Computed values

| Compound | Symmetry | System | Method | Remark | Result | lab value |
|---|---|---|---|---|---|---|
| InGaS2 | P63mc | sheet, 2 layers | RPBE+D3 | doubtful | electron affinity 4.8 eV | - |
| WN2 | No. 187 | (11-20) slab, 5.8 Å thin film | r2SCAN | - | work function 3.8 eV | - |
| TaPO5 | No. 129 | (1 0 0) slab, 16.2 Å thin film | PBEsol | - | mean distance to the nearest neighbour 1.630 Å; distance between the film's outermost nuclei 15.69 Å; shortest distance between two atoms 1.470 Å | - |
| Ga5P2As3 | No. 8 | (0 1 0) slab, 5.9 Å thin film | PBEsol+D3 | doubtful: the k-points may have missed a band edge, or a crossing of bands | computed smallest direct gap 0.680 eV | bulk GaAs0.6P0.4 (alloy, F-43m): band gap 1.91 eV (300 K) |
| CdHgTe2 | Pmn21 | (100) surface, 9.2 Å film | PET-OMat-S+D3(BJ) (machine-learned potential) | - | surface energy 0.3 J/m2 | - |
| InAgGe2O6 | No. 148 | (11-20) slab, 5.2 Å thin film | AM05 | - | electron affinity 4.6 eV | - |
| Al3As2Sb | Imm2 | (100) surface, 4.1 Å film | PBEsol+D3(BJ) | - | electron affinity 3.6 eV | - |
| Li4Se3S | No. 156 | - | LDA | - | energy of mixing from LiS and LiSe in the P63/mmc structure 8.070 meV/atom | - |
| Ge2InSbSe5 | No. 156 | neutral native Ge interstitial (Ge_i), periodic cell with 36 atoms | LDA | doubtful | net spin moment of the cell 0.000 μB | - |
| Ti2ZrHfSe8 | No. 10 | substitutional As impurity at the Se site (As_Se) (site 3 of 4), 1 of 16 replaced | r2SCAN+rVV10 | - | density of states within about 0.4 eV of the Fermi level 0.251 states/eV per atom | - |
| B-Nb2O5 | - | neutral missing O atom (v_O) (next to 2 Nb), periodic cell with 28 atoms | PBE | - | mean outward shift of the defect site's first shell of neighbours 0.230 Å; largest shift of a host atom 0.265 Å | - |
| Al2In2BAs5 | No. 8 | (0 1 0) slab, 7.9 Å thin film | HSE06@PBE | - | ionization energy 5.5 eV | - |
| Fe | - | (001)-oriented film, around 7 angstroms thick, outermost iron swapped out for cobalt | PBEsol | - | computed band gap 0.0 eV | - |
| NiCo3Si4 | No. 146 | substitutional Au impurity at the Ni site (Au_Ni), 1 of 4 replaced | WC | - | density of states within about 0.4 eV of the Fermi level 0.380 states/eV per atom | - |
| MoW6 | No. 12 | (1 1 0) slab, 8.6 Å thin film | r2SCAN | - | work function 4.6 eV | - |
| Li2Mg | Cmcm | (100) surface, 4.9 Å film | PBEsol | - | density of states within about 0.2 eV of the Fermi level 0.592 states/eV per atom | - |
| Re3Al | No. 225 | - | PBE | - | formation energy 0.0 eV/atom | - |
| MoNb2TiSi8 | No. 21 | - | AM05 | - | density of states within about 0.4 eV of the Fermi level 0.369 states/eV per atom | - |
| CeSrO3 | No. 156 | - | PBE | - | lattice constant a 3.859 Å; lattice constant c 6.077 Å | - |
| InScY2N4 | No. 166 | - | PBEsol | - | elastic Debye temperature 584.8 K | - |
| TiSi | - | (010)-oriented film, thickness ≈ 8 Å | PBEsol | - | work function 3.7 eV | - |
| HfSeTe | No. 156 | isolated sheet, 2L | PBE+D3(BJ) | doubtful | work function 4.8 eV | - |
| Al3Ga2InAs6 | No. 1 | substitutional Sb impurity at the As site (Sb_As) (site 4 of 6), 1 of 12 replaced | PBE | - | lattice constant a 4.140 Å; lattice constant b 7.178 Å; lattice constant c 10.94 Å; mean distance from the doped site to its 4 nearest neighbours 2.659 Å; change in volume per atom 1.931 % | - |
| PbSn3Se2Te2 | No. 139 | - | MS2 | doubtful: it includes the strain energy of another functional's geometry | formation energy -0.3 eV/atom | - |
| AlGa4P5 | No. 44 | (1 0 0) slab, 7.8 Å thin film | PBE0@PBE | - | computed band gap 2.7 eV | - |
| beta-FeB | - | (0 0 1) slab, 7.9 Å thin film | PBEsol | - | net magnetic moment 0.8 μB/atom | - |
| α-AlLiO2 | - | (11-20) slab, 8.5 Å thin film | PBE+D3(BJ) | doubtful: it includes the strain energy of another functional's geometry | surface energy 2.5 J/m2 | - |
| alpha-B2O3 | No. 152 | - | PBEsol | - | lattice constant a 4.351 Å; lattice constant c 8.340 Å | a = 4.336, c = 8.34 Å |
| Ga2S2Te | No. 109 | neutral native Ga interstitial (Ga_i), vs. pure elements, 30 atoms/cell | MACE-MPA-0 (machine-learned potential) | - | formation energy 1.2 eV | - |
| PtO | No. 131 | - | PBEsol | - | volume 13 Å³/atom | volume 12.34 Å³/atom (diffraction) |
| Pb2SSe | No. 166 | - | HSE06 | - | computed band gap 0.7 eV | PbS0.5Se0.5 (alloy, Fm-3m): band gap 0.33 eV (300 K) |
| GaIn2P3 | No. 119 | (1 0 0) slab, 8.1 Å thin film | LDA | doubtful: it includes the strain energy of another functional's geometry | surface energy 0.8 J/m2 | - |